Calculated properties

crystal & symmetry & method & cell volume per atom [Å³/atom] & measured \\
\hline
cubic vacancy-ordered double perovskite I₆Rb₂Sn & - & r2SCAN & 44.5 & volume 43.36 Å³/atom (diffraction) \\
F₆MgNiRb & Imma, orthorhombic & r²SCAN+U & 14.2 & - \\